Calculated properties

orthorhombic lutetium chromite
functional: r²SCAN+U
Neel temperature: 49 K
mean field temperature: 71 K
Curie Weiss temperature: -73 K
magnon bandwidth: 13 meV
fastest magnon speed: 4.7 km/s
slowest magnon speed: 3.1 km/s
measured: Néel temperature 112.6 K (by AC magnetic susceptibility, on a polycrystal)